Within HSE06 hybrid DFT, tetragonal In2AlAs3 in #119 is found to have a calculated least direct gap of 1.05 eV.

Within r2SCAN+rVV10, rhombohedral YInTe3 in #160 is found to have a density of 5.52 g/cm³ and a cohesive energy of 3.93 eV/atom.

Mg2In2Se5 in P-3m1 was studied in strained cells' levels (r2SCAN, without spin-orbit coupling), where its electrons' deformation potential equals 3.2 eV.

Within a photodiode's simulation (drift-diffusion, with HSE06's gap and AMSET on r2SCAN's bands), hexagonal Li8GeO6 in #185 is found to have a photodiode bandwidth of 4.96 GHz, a bandwidth-efficiency product of 4.96 GHz, a saturation current density of 321.9 A/cm² and a quantum efficiency at 193 nm of 100 %.

Within r2SCAN meta-GGA, monoclinic AgInAl4Te8 in #5 is found to have a density of 4.90 g/cm³, an energy above competing phases of 0 meV/atom and a cohesive energy of 3.21 eV/atom.

Within r2SCANh, monoclinic Tm2Te4O11 in #15 is found to have a static dielectric constant of 22.

Within r2SCAN meta-GGA, tetragonal TiV2 in #139 is found to have a volume of 15 Å³ per atom.

trigonal Li2CeAs2 in #164 was studied in r2SCAN meta-GGA, where its shear modulus equals 33 GPa and its Young's modulus equals 81 GPa.

Within r2SCAN+DMFT at 600 K, monoclinic MgRuO4 in #14 (double counting: following, bands: r2scan, kelvin: 600) is found to have a resistivity's change with a tenth of the assumed scattering rate of 31 %, a paramagnet's power factor at 600 K by DMFT of 0.2 μW/(cm K²) and a paramagnet's electronic thermal conductivity at 600 K by DMFT of 3.5 W/(m K).

Experiment gives La2S3 (phase not stated) a thermal conductivity of 2.3 W/(m K) (293 K). Within Boltzmann equation in r2SCAN, orthorhombic lanthanum sulfide in #62 is found to have a share of the lattice thermal conductivity that is tunnelling between modes at 300 K by the Boltzmann equation in r2SCAN of 8.49 %, a ratio of the best direction's lattice thermal conductivity to the worst's at 300 K by the Boltzmann equation in r2SCAN of 1.95, a lattice thermal conductivity in r2SCAN at 300 K in the worst direction of 1.73 W/(m K), a mean width of the phonons, as a share of their frequency, at 300 K by the Boltzmann equation in r2SCAN of 2.05 % and a mean lattice thermal conductivity at 300 K by the Boltzmann equation in r2SCAN of 2.43 W/(m K).

rhombohedral calcium magnesium oxide in #166 was studied in r2SCAN meta-GGA, where its calculated band gap equals 5.0 eV.

cubic In3AlBi4(331) surface in #215 was studied in r2SCAN meta-GGA, where its surface energy equals 0.4 J/m².

Within r2SCAN meta-GGA, trigonal HgCrTeO6 in #149 is found to have a formation energy of -1.3 eV per atom.

orthorhombic YMg2In3 in #47 was studied in r2SCAN meta-GGA, where its volume equals 24 Å³ per atom.

Experiment gives BaMg2Sb2 (P-3m1) a volume of 31.92 Å³/atom (diffraction). trigonal BaMg2Sb2 in #164 was studied in r2SCAN meta-GGA, where its volume equals 33 Å³ per atom.

rhombohedral Bi4InSe7 in #166 was studied in Meep, on r2SCAN+rVV10 with the gap of HSE06, where its wire-grid extinction ratio at 193 nm equals 6.9 dB and its wire-grid transmittance at 193 nm equals 22 %.